Calculated properties

Q: What does DFT (PBE) give for Ti2HgC2 [P4mm] (+0.75% uniaxial strain along [110])?
A: The average DOS within approximately ±0.2 eV of the Fermi level is 0.301 states/eV per atom, the strain energy is 0.663 meV/atom and the σ (uniaxial, tension positive) is 1.649 GPa.

As measured, Pb2ScNbO6 (alloy, Pm-3m) has a band gap of 3.2 eV (optical absorption edge).
Task: estimate the DFT (r2SCAN) result for Pb2ScNbO6 [P4/mmm].
Answer: theoretical direct band gap 1.781 eV

Q: What does DFT (PBEsol) give for cubic SnCsBr₃ ((110) plane strained biaxially by +1%) (remark: doubtful: the gap is so narrow that the bands may be inverted)?
A: The hole effective mass (harmonic mean over directions) is 0.031 m_e.

Q: What does DFT (PBEsol) give for Mo₃HfN₄ [C2/m, monoclinic] (uniaxial strain ∥ [100]: +3.6%)?
A: The volume is 10.4 Å3/atom.

Q: What does DFT (r2SCAN) give for SnMnSe₃ [R3, rhombohedral] (spin-restricted)?
A: The theoretical band-gap energy is 0.00 eV.

Task: estimate the SevenNet-0 (machine-learned potential) result for Na2YTe2F [Cmmm].
Answer: softest optical mode frequency at q = 0 (negative if unstable) -109.3 cm-1

Q: What does PET-OMat-S (machine-learned potential) give for Cd₃Cu₂P₁₀ [R3m, rhombohedral] (uniaxial strain ∥ [11̄00]: -1%)?
A: The volume is 19.8 Å3/atom.

Q: What does DFT (PBEsol) give for SiO₂ [I4̄m2, tetragonal] ((100) plane strained biaxially by +1.5%, remaining dimensions unchanged)?
A: The mean in-plane stress (negative in compression) is 2.323 GPa.

Q: What does DFT-LDA give for BP [P6̄m2, hexagonal]?
A: The average DOS within approximately ±0.2 eV of the Fermi level is 0.299 states/eV per atom, the mean carrier speed at the Fermi energy is 15.10 10⁵ m/s and the relative energy vs. the sphalerite-type polymorph is 1304 meV/atom.

Q: What does RPBE give for BSb [Pm3̄m, cubic]?
A: The average DOS within approximately ±0.2 eV of the Fermi level is 0.490 states/eV per atom and the mean carrier speed at the Fermi energy is 13.50 10⁵ m/s.

Q: What does hybrid DFT (HSE06) give for KLaHfTiO6 [F-43m]?
A: The theoretical direct band gap is 3.890 eV.

Q: What does PBE+D3(BJ) give for ordered Li₀.₅K₀.₅Br [P4/mmm, tetragonal]?
A: The formation energy per atom is -1.71 eV/atom.